Calculated properties

DFT (LDA) run on TiVSi4 [P21/m], (010) surface, 3.6 Å film (remark: doubtful: it includes the strain energy of another functional's geometry) finished: surface energy = 2.0 J/m2
PBE+D3 run on β-GaS [P6_3/mmc], neutral S-on-Ga antisite defect (SGa), supercell of 32 atoms finished: net spin moment of the cell = 1 μB, largest spin moment on one atom = 0.279 μB
rev-vdW-DF2 run on InGa4P3As2 [R3m], (11-20) surface, 8.0 Å film finished: ionization potential = 5.2 eV
PET-OMat-S (machine-learned potential) run on Heusler MnCo2Si finished: formation energy = -0.4 eV/atom [measured: formation enthalpy = -169 kJ/mol (at 298 K, by direct synthesis calorimetry)]